First-principles data

HSE predicts that a neutral Mo antisite on the vanadium site (next to 8 Mo and 6 V) in V3Mo2Pd (P4/mmm, No. 123) (24-atom cell, chemical potentials of the pure elements) (remark: doubtful: it includes the strain energy of another functional's geometry) has a formation energy of 0.37 eV.
r²SCAN gives an Ir-for-Pb substitution in PbO2 (Pnma, No. 62) (sublattice concentration 1/8) a density of states within about 0.4 eV of the Fermi level of 0.091 states/eV per atom.
HSE12s+SOC predicts that a (100) slab of Ba2MgF6 (I4/mmm, No. 139) (film 8.0 angstroms in thickness) has an electron affinity of 1.17 eV.
r²SCAN predicts that Mn3Ge (Pm-3n, No. 223) has a magnetic moment of 2.76 μB per atom. Measurements on Mn3Ge (D0_22, I4/mmm) find a saturation moment per atom of 0.23 μB (298 K, composition Mn3.4Ge).
GGA-PBEsol predicts that an O-for-N substitution (next to 4 Hf, 1 Mo and 1 Ti) in Hf2TiMoN2 (Amm2, No. 38) (sublattice concentration 1/8) has a substitution energy of -1.01 eV.
r²SCAN predicts that a neutral La-site vacancy in La2Pt2Au (P4/mbm, No. 127) (30 atoms per supercell) has a density of states within about 0.4 eV of the Fermi level of 0.469 states/eV per atom.
DFT-LDA gives L21 TiCo2Al a density of states within about 0.2 eV of the Fermi level of 0.696 states/eV per atom, a mean Fermi velocity of 2.610 10⁵ m/s, a spin polarisation near the Fermi level of 27.99 % and a largest spin moment on one atom of 0.440 μB. Measurements on it find an ordered moment of 0.35 μB (for Co).
N12 predicts that a (11-20) slab of Mg2CdHgSe4 (P3m1, No. 156) (film 10.7 angstroms in thickness) has an ionization energy of 5.40 eV.